First-principles data

AsNbO$_4$ (Pc), P$_{O}$ (site 3 of 4), 1 out of 16 by r2SCAN → net spin moment of the cell 1 μB, largest spin moment on one atom 0.484 μB
ScTiNi$_2$ (P4/mmm), (110) surface plane, 4.3 Å thick by HSE06 → theoretical band gap 0.00 eV
B2 RhAl (Pm-3m), Li substituting for Al, 1 in 16 by r2SCAN+rVV10 → density of states within about 0.4 eV of the Fermi level 0.176 states/eV per atom
TiRu$_3$Al$_2$ (P$\bar{3}$m1), (10$\bar{1}$0) surface plane, 11.1 Å thick by r2SCAN → mean distance to the nearest neighbour 2.547 Å, distance between the film's outermost nuclei 9.670 Å, shortest distance between two atoms 2.509 Å
LaY$_2$In (I$\bar{4}$m2), (100) surface plane, 4.8 Å thick by HSE06 → theoretical band gap 0.00 eV
LaZnPS (R$\bar{3}$m), (11$\bar{2}$0) surface plane, 4.3 Å thick by r2SCAN → surface energy 0.51 J/m2
La$_2$Au$_2$Ga (P4/mbm), (100) surface plane, 11.8 Å thick by PET-MAD-S 1.6 (machine-learned potential) → surface energy 1.08 J/m2
V7Pt (I4/mmm), (100) surface, 4.2 Å film by PBEsol → surface energy 2.85 J/m2
LaCoAl (Pbcm) by r2SCAN → formation energy -0.27 eV/atom
InAl4P2As3 (I-4m2), neutral Al-on-As antisite (next to 2 Al and 2 In), 30-atom cell, from the pure elements by PBEsol → formation energy 2.96 eV
Tl$_2$HfSe$_3$ (P2$_1$/m), (010) surface plane, 4.0 Å thick by HISS → theoretical smallest direct gap 3.111 eV
Ni$_5$Al, (010)-oriented film, ≈11-Å-thick layer, film plane {110} in the underlying cubic frame by HSE06 → magnetic moment 0.51 μB/atom
Hg$_7$STe$_6$ (I$\bar{4}$m2), vanadium replacing Hg (site 4 of 4), 1 out of 14 by r2SCAN → lattice constant a 4.596 Å, lattice constant c 44.74 Å, mean distance from the doped site to its 4 nearest neighbours 2.685 Å, change in volume per atom -0.850 %
Hf$_4$AuS$_8$ (F$\bar{4}$3m) by HSE06 (remark: doubtful: it includes the strain energy of another functional's geometry) → formation energy -1.51 eV/atom
Mg3Rh3Bi (R-3m), neutral Bi vacancy, 28-atom cell, from the pure elements by r2SCAN → formation energy 2.48 eV
Ti$_2$NbSn (P4/mmm) by r2SCAN+SOC → density of states within about 0.4 eV of the Fermi level 0.834 states/eV per atom
GaAl$_3$N$_3$P (Cm), Si$_{Ga}$, 1 out of 4 by PBEsol → substitution energy 0.81 eV
ordered Ga$_{0.5}$Al$_{0.5}$P (P2$_1$/m), (001) surface plane, 19.3 Å thick by GAM (remark: doubtful: it includes the strain energy of another functional's geometry) → surface energy 0.38 J/m2
Li$_7$Mn$_5$O$_{12}$ (P2/m) by LDA → density of states within about 0.4 eV of the Fermi level 0.296 states/eV per atom, spin polarisation near the Fermi level -96.02 %, largest spin moment on one atom 2.257 μB
YBiO4 (C2/c), (010) surface, 11.0 Å film by vdW-DF3-opt2 → electron affinity 6.17 eV
LiH2SeI (Pmma), Sb substituting for Se, 1 in 8 by vdW-DF2 → net spin moment of the cell 1 μB, largest spin moment on one atom 0.319 μB
Sr$_5$Ta$_4$O$_{15}$ (P$\bar{3}$m1) by PBEsol → theoretical band gap 2.93 eV [measured: band gap 4.75 eV (powder)]
Ti$_4$Ru (R$\bar{3}$m), (10$\bar{1}$0) surface plane, 7.7 Å thick by r2SCAN → theoretical band gap 0.00 eV
Hf5NbIn2 (I4/mmm) by PET-OMAD-S (machine-learned potential) → shear modulus (Hill average) 36.87 GPa, Young's modulus (Hill average) 98.48 GPa, elastic constant C11 119.2 GPa, elastic constant C12 98.09 GPa, elastic constant C13 79.20 GPa, elastic constant C33 146.7 GPa